LiTl₂O₂F₃ (P-3m1) was studied in r2SCAN, where its volume equals 18 Å³ per atom.
NiPt₂Al₃ (P-3m1) was studied in r2SCAN, where its volume equals 14 Å³ per atom.
Within r2SCAN+rVV10, Lu₂CSe (P6₃/mmc) is found to have a volume of 18 Å³ per atom.
CsLi₃F₄ (P-62c) was studied in PBE, where its volume equals 16 Å³ per atom.
K₂MgH₄ (I4/mmm) was studied in r2SCANh, where its volume equals 16 Å³ per atom. In the lab, it shows a volume of 15.82 Å³/atom (diffraction).
Within PBE, Ni₃Cu (I4/mmm) is found to have a volume of 11 Å³ per atom.
Within r2SCAN, BiGaO₃ (R-3) is found to have a volume of 15 Å³ per atom.
WOCl₂ (P6₃/m) was studied in r2SCAN+rVV10, where its volume equals 24 Å³ per atom.